According to r²SCAN, Pt3PdGe4 in Pm ([010] axis strained uniaxially by -1%) has a distance from palladium to the furthest atom in its first coordination sphere of 2.996 Å and an average Poisson strain of 0.342 %. According to LDA, hcp Ir ((0001) in-plane biaxial strain of -2%) (remark: doubtful) has a mean magnitude of the group velocity on the Fermi surface of 6.030 10⁵ m/s. According to GGA-PBE, MnCoNi6 in Pmm2 ([010] axis strained uniaxially by +2%) has a net spin moment of 1.1 μB/atom. According to PBE+D3(BJ), Mg7ZnO8 in P2/m (under an applied pressure of 1.5 GPa) has a volume per atom of 9 Å3/atom. Experimentally, TiS2 (P-3m1) has a formation enthalpy of -407 kJ/mol (powder, thermochemical tables of Kubaschewski et al.). At the rev-vdW-DF2 level, TiS2 in P-3m1 (remark: doubtful: it includes the strain energy of another functional's geometry) shows a formation enthalpy of -1.5 eV/atom. At the GGA-PBE level, LuAl3O6 in R3 shows an effective mass of electrons of 0.40 m₀. According to GGA-PBE, Ga2TiO5 in C2/c ([010] axis strained uniaxially by -0.8%) has a distance from oxygen to the furthest atom in its first coordination sphere of 2.096 Å and an average Poisson strain of 0.287 %. At the r²SCAN level, Li2NiVF7 in Imma shows a highest spin moment of any atom of 1.870 μB. According to r2SCAN+rVV10, TiOTe in P3m1 has a volume per atom of 19 Å3/atom. According to GGA-PBE, InNbC2 in P3m1 (P3m1 chemical order, 25% hetero-pairs) has a density of electronic states g(E) within roughly 0.4 eV on either side of the Fermi level of 0.327 states/eV per atom. At the GGA-PBEsol level, ZrVSe4 in Pc ((001) in-plane biaxial strain of -0.8%) shows a density of electronic states g(E) within roughly 0.4 eV on either side of the Fermi level of 0.370 states/eV per atom, a spin polarization near the Fermi level of 70.16 %, a highest spin moment of any atom of 1.245 μB, an E_strained − E_unstrained of 1.090 meV/atom and a half-trace of the in-plane stress tensor (compression negative) of -0.978 GPa. According to WC, SnGeO4 in Pmn21 ((010) in-plane biaxial strain of -2%) has a theoretical minimum direct band gap of 0.987 eV. At the BLYP level, Mg2Cd4S3Se3 in P3m1 shows a volume per atom of 28 Å3/atom. At the PET-MAD-S 1.6 (machine-learned potential) level, Hf4Al2CN in P-3m1 ((0001) in-plane biaxial strain of +1.5%) shows a volume per atom of 16 Å3/atom. At the optB88-vdW level, NbWMo2S8 in P3m1 (ε_biax = +2% in the (0001) plane, all other strains zero) (remark: doubtful) shows a density of electronic states g(E) within roughly 0.4 eV on either side of the Fermi level of 0.194 states/eV per atom. At the GGA-PBEsol level, Sn3GeO8 in C2/m ((010) in-plane biaxial strain of +1.5%) shows a volume per atom of 12 Å3/atom.